LiLu2NbO6 (space group R3, #146) was studied in DFT (PBEsol), where its volume equals 12.4 Å³/atom.
ZnHgSn2As4 (space group I-4) was studied in PBEsol+SOC (remark: doubtful: it includes the strain energy of another functional's geometry), where its energy of formation equals -0.08 eV/atom.
ordered Sc0.5Ga0.25Al0.25N (space group C2/m, #12) was studied in MS0, where its hole mass (harmonic mean over directions) equals 0.627 m_e.
Ti3Ru (space group Fm-3m, #225) was studied in rVV10 (remark: doubtful), where its energy of formation equals -0.28 eV/atom.
Within r2SCAN meta-GGA, ordered CsK0.5Rb0.5PtC2 (space group Cm, #8) ((010) biaxial strain, ε = -1%) is found to have a volume of 27.0 Å³/atom.
Within r²SCAN+rVV10, ZrMoSe4 (space group Pmmn, #59) (cell parameters taken from ZrMoS4) is found to have a lowest optical phonon at the zone centre (negative if imaginary) of 26.96 cm⁻¹.
Within r2SCAN meta-GGA, MnFe2Ni (space group I4/mmm, #139) ((001) biaxial strain, ε = +2%) (remark: doubtful: it relaxed to a cell whose proportions differ from the given one's by over 8%; without LO-TO splitting) is found to have a top optical phonon of 300 cm-1.
Within r2SCAN meta-GGA, Ba2CaSb2 (space group P-3m1, #164) is found to have a mean electron mass of 0.40 m_e.
ZnMg3 (space group P-6m2) was studied in PET-OMAD-S (machine-learned potential) (remark: without LO-TO splitting), where its top optical phonon equals 253 cm-1.
Within rMGGAC, SiGe7 (space group P-4m2) (remark: doubtful: the run may have ended in a false, metastable or unconverged electronic or spin state) is found to have a calculated smallest direct gap of 1.018 eV.
ordered BeTe0.75Se0.25 (space group Amm2, #38) ((010) biaxial strain, ε = +3%) was studied in GFN1-xTB (tight binding), where its energy relative to the unstrained cell equals 18.45 meV/atom and its mean in-plane stress, positive in tension equals 4.421 GPa.
TaIrGe (space group F-43m, #216) was studied in SCAN+rVV10, where its hole mass (harmonic mean over directions) equals 0.594 m_e.
Within HSE06 hybrid DFT, ordered MgSe0.5Te0.5 (space group R3m, #160) is found to have a calculated band gap of 2.59 eV.
PdAl6Ge2 (space group P-62m, #189) was studied in DFT (PBEsol), where its density of states within about 0.2 eV of the Fermi level equals 0.317 states/eV per atom, its shear modulus (Hill average) equals 35.95 GPa, its Young's modulus (Hill average) equals 95.05 GPa, its elastic constant C11 equals 140.7 GPa, its elastic constant C12 equals 82.48 GPa and its elastic constant C13 equals 58.81 GPa.
Cr2Ni (space group Fmmm, #69) was studied in mBEEF, where its volume equals 10.7 Å³/atom.
Within DFT (PBEsol), Li2YScSe3S (space group Pm, #6) is found to have a longitudinal speed of sound in a polycrystal of 4.611 km/s, a transverse speed of sound in a polycrystal of 2.706 km/s and an elastic Debye temperature of 326.8 K.
Within DFT (PBEsol), ordered Sc0.6Ga0.2Al0.2N (space group R3m, #160) (uniaxial [0001] strain of +1.5%) (remark: without LO-TO splitting) is found to have a top optical phonon of 746 cm-1.
Within PET-OMat-S (machine-learned potential), ordered Y2S2Te0.5Se0.5 (space group C2/m, #12) is found to have a volume of 29.1 Å³/atom.
Ba3MgO4 (space group Pmmm) was studied in rigid-ion Morse (force field), where its volume equals 18.1 Å³/atom.
Within DFT (PBEsol), LiGaSTe (space group Cc, #9) (remark: without LO-TO splitting) is found to have a top optical phonon of 382 cm-1.
MgZr3O (space group Pm-3m, #221) was studied in DFT (PBEsol), where its bulk modulus equals 126 GPa.
Within TASK, ordered Mg0.5Zn0.5O (space group P4/mmm, #123) (15 GPa) is found to have a calculated smallest direct gap of 5.394 eV. As measured, Mg0.5Zn0.5O (alloy, P63mc) has a band gap of 4.5 eV (film).
Within r2SCAN meta-GGA, Ca2LaAlN (space group P4/mmm, #123) is found to have a volume of 24.5 Å³/atom.
Within DFT (PBEsol), PdAg2I6 (space group P-31m, #162) is found to have an elastic constant C44 of 4.72 GPa, a Poisson's ratio (Hill average) of 0.432, a longitudinal speed of sound in a polycrystal of 2.864 km/s, a transverse speed of sound in a polycrystal of 0.991 km/s and an elastic Debye temperature of 107.7 K.